barite-type BaBeF4: theory against experiment

Volume. Calculations give 13.96 Å³/atom with PBE0, 13.44 Å³/atom with r²SCAN+rVV10 and 13.7 Å³/atom with DFT-r2SCAN. Measurements give 13.86 Å³/atom (diffraction) and 13.59 Å³/atom (diffraction).